{"formula": "orthorhombic copper(II) metasilicate", "sg": "Pmma, #51", "case": "Pt_Cu, 1 of 6 replaced", "xc": "sX-LDA", "remark": "not the ground state; doubtful", "calculated widest band gap in the vicinity of the Fermi level [eV]": 4.464, "experiment": "undoped CuSiO3 (dehydrated dioptase, R-3): band gap = 3.52 eV (powder, 300 K, UV-VIS reflectance)"}